Computed values

Calculations on GaSb$_{3}$SeTe$_{5}$ (Pm) with PET-OMat-S+D3(BJ) (machine-learned potential) (remark: without LO-TO splitting) yield a highest zone-center phonon frequency of 176 cm⁻¹.

Calculations on BaMgSe2 (R-3m) (at 2 GPa) with DFT (PBE) (remark: without LO-TO splitting) yield a highest zone-center phonon frequency of 237 cm⁻¹.

Calculations on MgO$_{6}$Sr$_{2}$W (I4/m) (-3% (001) biaxial strain, out-of-plane dimension fixed) with DFT (r2SCAN) (remark: without LO-TO splitting) yield a highest zone-center phonon frequency of 902 cm⁻¹. Experiment gives unstrained MgO6Sr2W (I4/m) a highest zone-centre phonon of 857 cm⁻¹ (powder, Raman).

With PBE+D3(BJ), we obtain for Hf2ZrSe6 (P-3m1) (+0.8% biaxial strain in the (0001) plane) (remark: without LO-TO splitting) a highest zone-center phonon frequency of 257 cm⁻¹.

With PET-MAD-S 1.6 (machine-learned potential), we obtain for TaSi2 (Fddd) (remark: without LO-TO splitting) a highest zone-center phonon frequency of 419 cm⁻¹.

With DFT (PBE), we obtain for O$_{6}$Pb$_{2}$SnTi (Fm-3m) (remark: without LO-TO splitting) a highest zone-center phonon frequency of 764 cm⁻¹.

Calculations on YPbPS (P4/mmm) (+1.2% biaxial strain in the (001) plane) with SevenNet-0 (machine-learned potential) (remark: without LO-TO splitting) yield a highest zone-center phonon frequency of 206 cm⁻¹.

With DFT (LDA), we obtain for wurtzite AlN (P6$_{3}$mc) (remark: without LO-TO splitting) a highest zone-center phonon frequency of 730 cm⁻¹. Measurements on AlN (F-43m) find a highest zone-centre phonon of 646 cm⁻¹ (film, infrared spectroscopic ellipsometry).

Calculations on Co$_{3}$Ge$_{2}$Hf$_{3}$Si (P-62m) with PET-OMat-S (machine-learned potential) (remark: without LO-TO splitting) yield a highest zone-center phonon frequency of 331 cm⁻¹.

Calculations on GaInN$_{2}$ (P3m1) (uniaxial [11-20] strain of -1%) with DFT (PBEsol) (remark: without LO-TO splitting) yield a highest zone-center phonon frequency of 649 cm⁻¹.

Calculations on InN$_{2}$Sc (P4/mmm) with DFT (PBE) (remark: without LO-TO splitting) yield a highest zone-center phonon frequency of 492 cm⁻¹.

Calculations on Al$_{3}$As$_{2}$Sb (Imm2) (+2.4% strain along [100], no Poisson relaxation) with DFT (LDA) (remark: without LO-TO splitting) yield a highest zone-center phonon frequency of 351 cm⁻¹.

Calculations on AsBrHg$_{2}$ (P3m1) with PET-OMat-S (machine-learned potential) (remark: without LO-TO splitting) yield a highest zone-center phonon frequency of 185 cm⁻¹.

With DFT (r2SCAN), we obtain for wurtzite AsGa (P6$_{3}$mc) (-2.4% isotropic strain within the (0001) plane) (remark: without LO-TO splitting) a highest zone-center phonon frequency of 281 cm⁻¹. In experiments on AsGa (P63mc), the highest zone-centre phonon is 267 cm⁻¹ (nanostructure, Raman scattering at room temperature).

Calculations on CuO (P4$_{2}$/mmc) with MACE-MPA-0 (machine-learned potential) (remark: without LO-TO splitting) yield a highest zone-center phonon frequency of 459 cm⁻¹. When CuO (monoclinic (tenorite), C2/c) is measured, the highest zone-centre phonon is 625 cm⁻¹ (powder, 300 K, Raman spectroscopy).

Calculations on trigonal Te (P3$_{1}$21) (under 1.5 GPa pressure) with PET-OMat-S+D3(BJ) (machine-learned potential) (remark: without LO-TO splitting) yield a highest zone-center phonon frequency of 140 cm⁻¹. Measurements on Te (P3221) at ambient pressure find a highest zone-centre phonon of 141 cm⁻¹ (Raman at room temperature).

Calculations on CuRb$_{5}$Se$_{3}$ (P-62m) (+2% isotropic strain within the (11-20) plane) with DFT (r2SCAN) (remark: without LO-TO splitting) yield a highest zone-center phonon frequency of 178 cm⁻¹.

With SevenNet-l3i5 (machine-learned potential), we obtain for Al$_{5}$AsSb$_{4}$ (R3m) (remark: without LO-TO splitting) a highest zone-center phonon frequency of 317 cm⁻¹.

Calculations on As$_{5}$Ga$_{3}$In$_{2}$ (I-4m2) (uniaxial [110] strain of +2.25%) with DFT (PBEsol) (remark: without LO-TO splitting) yield a highest zone-center phonon frequency of 257 cm⁻¹. As measured, unstrained In0.4Ga0.6As (alloy, F-43m) has a highest zone-centre phonon of 260 cm⁻¹ (far-infrared reflectivity).

With PET-OMat-S (machine-learned potential), we obtain for As$_{2}$GaIn$_{2}$P (P3m1) (remark: without LO-TO splitting) a highest zone-center phonon frequency of 325 cm⁻¹.

With DFT (PBE), we obtain for YGa2AlN4 (Pm) (remark: without LO-TO splitting) a highest zone-center phonon frequency of 695 cm⁻¹.

With MACE-MPA-0 (machine-learned potential), we obtain for CsCl-type RuSc (remark: without LO-TO splitting) a highest zone-center phonon frequency of 165 cm⁻¹.

With DFT (PBEsol), we obtain for Al$_{2}$InN$_{4}$Y (P2/m) (remark: without LO-TO splitting) a highest zone-center phonon frequency of 642 cm⁻¹.

Calculations on PtS$_{8}$Zr$_{3}$ (R-3m) with PET-MAD-S 1.6 (machine-learned potential) (remark: without LO-TO splitting) yield a highest zone-center phonon frequency of 336 cm⁻¹.

Calculations on Ba$_{2}$Cl$_{4}$CuI$_{2}$ (I4/mmm) with MACE-MPA-0 (machine-learned potential) (remark: without LO-TO splitting) yield a highest zone-center phonon frequency of 278 cm⁻¹.

Calculations on MgH2SeO5 (C2/c) (on the lattice of MgH2SO5) with DFT (PBEsol) (remark: without LO-TO splitting) yield a highest zone-center phonon frequency of 2983 cm⁻¹.

With MACE-MPA-0 (machine-learned potential), we obtain for NaLaHf2O6 (I-42m) (remark: without LO-TO splitting) a highest zone-center phonon frequency of 781 cm⁻¹.

With PET-OMat-S (machine-learned potential), we obtain for CGe$_{2}$Sn$_{3}$ (I-4m2) (remark: without LO-TO splitting) a highest zone-center phonon frequency of 420 cm⁻¹.

Calculations on Li2BiNbO6 (R-3) with PET-OMAD-S (machine-learned potential) (remark: without LO-TO splitting) yield a highest zone-center phonon frequency of 752 cm⁻¹.

Calculations on NNaO$_{2}$ (Imm2) (under +3% shear between [001] and [100]) with PET-MAD-S 1.6 (machine-learned potential) (remark: without LO-TO splitting) yield a highest zone-center phonon frequency of 1329 cm⁻¹. In experiments on unstrained NNaO2 (ferroelectric, Imm2), the highest zone-centre phonon is 1320 cm⁻¹ (298 K, nu1 internal mode, A1; only TO frequencies listed).

With PBE+D3(BJ), we obtain for ice VIII (H$_{2}$O) (remark: without LO-TO splitting) a highest zone-center phonon frequency of 3447 cm⁻¹. In the lab, it shows a highest zone-centre phonon of 3477 cm⁻¹ (powder, 100 K, Raman scattering).

With DFT (PBEsol), we obtain for C (Fd-3m) (+4.5% uniaxial strain along [001]) (remark: without LO-TO splitting) a highest zone-center phonon frequency of 1267 cm⁻¹. In experiments on unstrained C (diamond, Fd-3m), the highest zone-centre phonon is 1332 cm⁻¹ (single crystal, T2g, Raman).